Crystal; Space group; Method; Computed band gap E_g [eV]; expt.
GaAlO3; R3c; GW (G0W0 from PBE); 5.7; GaAlO3 (alloy, R-3c): band gap = 6.45 eV (film, XPS energy-loss onset)
MgPbSeTe; P3m1; hybrid DFT (HSE06); 1.5; -
AgAs2CuMn2; P-4m2; DFT (PBE); 0.0; -
LaLuO3; P-3m1; hybrid DFT (HSE06); 5.6; LaLuO3 (Pnma): optical gap = 5.6 eV (at an unstated temperature, on a single crystal)